DFT results

Task: estimate the r2SCAN result for KTaO3(100) surface (Pm-3m).
Answer: surface energy per unit area 0.91 J m-2

Task: estimate the PBEsol result for Fe3AgAl2B3 (Cmcm).
Answer: mass per unit volume 6.63 g/cm3, decomposition energy ΔE_d (compound minus competing phases) 12 meV per atom and N(E_F) 0.47 per eV per atom

Q: What does r²SCAN+rVV10 give for RbB4CN3 (Amm2)?
A: The formation energy from the elements is -1.02 eV/atom.

Task: estimate the r2SCAN result for Sr2LaGaS5 (Pnma).
Answer: volume 24.6 A^3/atom

Task: estimate the PBEsol+DMFT at 600 K, paramagnetic result for MnCr5N3 (Cm) (double counting: following, bands: pbesol, kelvin: 600).
Answer: DMFT-calculated electronic gap of the paramagnet 0.0 eV, DMFT mass renormalization 1.84, γ per formula unit (DMFT) 40.3 mJ/(mol K²), largest long-lived local moment of the paramagnet along a single axis from dynamical mean-field theory 1.39 μ_B and largest single-axis instantaneous local moment from dynamical mean-field theory 2.44 μ_B

Q: What does optB86b-vdW give for KBiS (R-3m)?
A: The mass per unit volume is 4.29 g/cm3 and the N(E_F) is 0.004 per eV per atom.

Q: What does r2SCAN give for RbTlFeCrVO5(PO4) (C2/m)?
A: The G-modulus is 25 GPa and the Young's modulus is 63 GPa.

Task: estimate the PBEsol result for Ti3Mn4Al (Im-3m).
Answer: largest local moment 1.31 μ_B, μ_0M 0.47 T, absolute spin polarisation at the Fermi level 55 % and energy gain of the FM state over the most stable alternative spin configuration 76 meV per magnetic atom

Task: estimate the r2SCAN result for ScSiO3 (C2/c).
Answer: net magnetic moment μ 0.00 μ_B/atom

Task: estimate the r²SCAN+U result for Ba2CoO4 (P21/c).
Answer: largest local moment 2.94 μ_B, μ_0M 0.00 T and energy gain of the FM state over the most stable alternative spin configuration -9 meV per magnetic atom
When it is measured, the ordered moment is 2.69 μB (for Co, at 5 K, by neutron diffraction, on a single crystal).

Q: What does r²SCAN+U give for YPtGaO5 (Pbam)?
A: The mass per unit volume is 7.78 g/cm3.

Q: What does r2SCAN give for Cu3ZrO4 (P-1)?
A: The volume is 11.0 A^3/atom.